Simulation summary

[optB88-vdW] MnP-type RhGe: formation energy = -0.50 eV/atom [experiment: formation enthalpy = -110 kJ/mol (by direct synthesis calorimetry)]